Simulation summary

[r2SCAN+U] Ba2Mn2O5 in Ama2, no. 40: formation energy = -2.56 eV/atom
[r2SCAN] Ba2CePtO6 in Fm-3m: formation energy = -2.64 eV/atom
[r2SCAN] Gd3GaS6 in Cmc21: formation energy = -1.99 eV/atom
[r2SCAN] SrInBi in P4/nmm, no. 129: formation energy = -0.54 eV/atom
[r2SCAN] Y3Co2B2N3 in I4/mmm, no. 139: formation energy = -1.31 eV/atom
[r2SCAN] InAl2N3 in Cmc2_1, no. 36: formation energy = -1.12 eV/atom
[r2SCAN+D4] 1T-RhTe2 in P-3m1, no. 164: formation energy = -0.44 eV/atom
[r2SCAN] rock-salt HfN in Fm-3m: formation energy = -1.92 eV/atom [measured: formation enthalpy = -88.2 kcal/mol, or -1.91 eV/atom (B1, 298 K)]
[r2SCAN] La6Fe11Al3 in I4cm, no. 108: formation energy = -0.11 eV/atom
[r2SCAN] alpha-Ta2C in P-3m1: formation energy = -0.69 eV/atom [measured: formation enthalpy = -200.4 kJ/mol (powder, 298 K, torsion-effusion CO equilibrium pressures at 1740-1900 K)]
[r2SCAN] Sr2Co(BO3)2 in C2/m, no. 12: formation energy = -2.68 eV/atom
[r2SCAN] Ca3IrN3 in Cmcm: formation energy = -0.83 eV/atom
[r2SCAN] CrB-type TaB: formation energy = -0.89 eV/atom
[r2SCAN] Hf3Nb2B6 in Cmmm, no. 65: formation energy = -0.89 eV/atom
[r2SCAN] TbFe6Ga6 in Immm, no. 71: formation energy = -0.28 eV/atom
[PBEsol] rock-salt ThN: formation energy = -1.68 eV/atom [measured: formation enthalpy = -391.2 kJ/mol, or -2.027 eV/atom (298 K)]
[r2SCAN+U] CuMn2(PO4)2 in P-1: formation energy = -2.23 eV/atom
[r2SCAN+rVV10] Bi3InTe6 in R3m, no. 160: formation energy = -0.29 eV/atom
[r2SCANh] Pb4SnS5 in I4/mmm, no. 139: formation energy = -0.60 eV/atom
[r2SCAN] VFeCo4Ga2 in R-3m, no. 166: formation energy = -0.28 eV/atom
[r2SCAN] CaMgHg in Pnma, no. 62: formation energy = -0.45 eV/atom
[PBEsol] TaPt in Pmma: formation energy = -0.65 eV/atom
[r2SCAN] Ba2GeAs2 in P2_1/c, no. 14: formation energy = -1.10 eV/atom
[r2SCAN] PbLa4Te3 in I4/mmm: formation energy = -1.64 eV/atom